Compound	Space group	Case	measured	Theory	Average volume per atom [Å³ per atom]
tetragonal lanthanum tetraboride	P4/mbm	-	volume = 11.21 Å³/atom (diffraction)	DFT-r2SCAN	11.2
hexagonal Au3 Cu3 Sn2	P-6m2	+2% biaxial strain in the (0001) plane	-	PET-OMat-S (machine-learned potential)	17.7
rhombohedral Al1 Ga5 N6	R3	-	-	GFN1-xTB (tight binding)	12.8
orthorhombic N3 W2 Zr1	Immm	-	-	DFT-PBEsol	10.5
NbSiC2	P3m1	-	-	DFT-PBEsol	12.1
hexagonal As3 Ca1 La3 S1	P-6m2	-	-	DFT-PBEsol	32.2
orthorhombic ordered Sn0.5Si1.5GeC	Pmm2	+0.8% biaxial strain in the (001) plane	-	DFT-PBEsol	16.5
orthorhombic In1 O2 S2 Ta1	Cmmm	-	-	PET-MAD-S 1.6 (machine-learned potential)	16.5
monoclinic ordered Mg0.375Cd0.375Zn0.25S	C2/m	-	-	DFT-r2SCAN	18.3
trigonal ordered Sn0.25Si0.25Ge0.5	P31m	+3% biaxial strain in the (0001) plane	-	DFT-PBEsol	26.1
zinc-blende magnesium oxide	-	-	MgO (Fm-3m): volume = 9.33 Å³/atom (298 K, diffraction)	SevenNet-l3i5 (machine-learned potential)	12.3
rock-salt lead selenide	Fm-3m	at 2 GPa	PbSe (Fm-3m) at ambient pressure: volume = 28.71 Å³/atom (diffraction)	vdW-DF2	31.9
FeSbO4	Cmmm	+2.4% uniaxial strain along [010]	-	MACE-MPA-0 (machine-learned potential)	11.8
cubic scandium bismuthide	Fm-3m	-	-	DFT-PBEsol	26.2
monoclinic ordered Ba0.5Sr0.5TiO3	Cm	-	-	SevenNet-l3i5 (machine-learned potential)	12.9
hexagonal C2 Si1 Ti1	P63mc	+0.8% uniaxial strain along [0001]	-	DFT-PBEsol	11.6
orthorhombic Ge1 Si1 Sn1	Imm2	+2% uniaxial strain along [100]	-	DFT-PBE	26.8
tetragonal K2 Mo1 O6 Zr1	P4/mmm	-	-	DFT-r2SCAN	13.3
orthorhombic Au1 Ni5 Zn6	Pmmm	+1% uniaxial strain along [100]	-	PET-OMat-S (machine-learned potential)	12.7
tetragonal N3 V2 Zr1	I4/mmm	-	-	PET-OMAD-S (machine-learned potential)	9.8
trigonal Ge5 Si1	P3m1	+0.75% biaxial strain in the (11-20) plane	-	MACE-MPA-0 (machine-learned potential)	23.0
orthorhombic As1 Nb1 O4	Pna21	+2.4% uniaxial strain along [001]	-	DFT-PBEsol	13.3
trigonal Ga5 In1 N6	P3m1	+0.5% biaxial strain in the (0001) plane	-	DFT-PBE	12.5
orthorhombic As1 Br1 In1 Tl1	Fmmm	-1% biaxial strain in the (100) plane	-	DFT-PBE	31.1